DFT results

[DFT (LDA)] rhombohedral Cd3HgS2Te2 [#160]: theoretical band gap = 0.00 eV
[RS-DDH] monoclinic Cs2Cd2SSe2 [#12]: theoretical band gap = 2.88 eV
[DD-RSH-CAM] trigonal Y3BiSe4F4 [#156]: theoretical band gap = 2.84 eV
[DFT-PBEsol] tetragonal Sn5S4Se [#139], in the Pb5S4Se lattice: theoretical band gap = 0.00 eV [observed: SnS0.8Se0.2 (alloy, orthorhombic, Pnma): smallest direct gap 1.2 eV (film, UV-Vis transmission)]
[TM] monoclinic Ta2NbCN2 [#6]: theoretical band gap = 0.00 eV
[AM05] Sc2RuPd [P4/mmm], on the lattice of Sc2RuNi: theoretical band gap = 0.00 eV
[HISS+SOC] trigonal Sr3S2Se [#164]: theoretical band gap = 3.41 eV
[DFT-PBEsol] tetragonal TaNbMo6 [#123], +2% equibiaxial strain in (100), other strain components zero: theoretical band gap = 0.00 eV
[DFT-HSE06] orthorhombic SrMn2P2 [#69]: theoretical band gap = 0.00 eV
[r²SCAN+SOC] NiAlGe [F-43m], at 12 GPa: theoretical band gap = 0.00 eV
[DFT-HSE06] rhombohedral BaB2SiO6 [#148]: theoretical band gap = 6.67 eV
[DFT-HSE06] tetragonal MnZnGa [#129]: theoretical band gap = 0.00 eV
[evGW0@r²SCAN] kesterite copper zinc tin sulphide, [001] axis strained uniaxially by +3%: theoretical band gap = 1.00 eV
[HISS] BaMgCu [P4/nmm], on the lattice of BaMgAu (remark: doubtful: it relaxed to a cell whose proportions differ from the given one's by over 8%): theoretical band gap = 0.00 eV
[DFT-HSE06] monoclinic Sc4GeSe2O [#10]: theoretical band gap = 0.00 eV
[DFT-HSE06] orthorhombic W3VCN [#44], ε_biax = +3% in the (010) plane: theoretical band gap = 0.00 eV
[DFT-PBEsol] rhombohedral LaRhF6 [#148], in the YRhF6 lattice: theoretical band gap = 2.02 eV
[B3LYP] hexagonal NaCdP [#194]: theoretical band gap = 1.28 eV
[optB88-vdW] trigonal In3NAs2 [#156], ε_biax = +2% in the (10-10) plane: theoretical band gap = 0.00 eV
[DFT-PBEsol] trigonal Na3In2GaO6 [#162], [0001] axis strained uniaxially by -2%: theoretical band gap = 2.26 eV
[DD-r²SCANH] Ca2Zn2SeTe3 [Cm]: theoretical band gap = 2.13 eV
[SCAN+rVV10] monoclinic MgZn3S2Se2 [#6]: theoretical band gap = 2.12 eV
[DFT-HSE06] Ba3P2O8 [R-3m]: theoretical band gap = 7.04 eV
[DFT-PBEsol] monoclinic ScSbTi4O11 [#8]: theoretical band gap = 1.71 eV